Benchmark for W3Co3C (Fd-3m)

Lattice constant a: calculated: DFT (PBE) 11.06 Å | measured: 11.112 Å; 11.01 Å (E9_3); 11.08 Å (E9_3)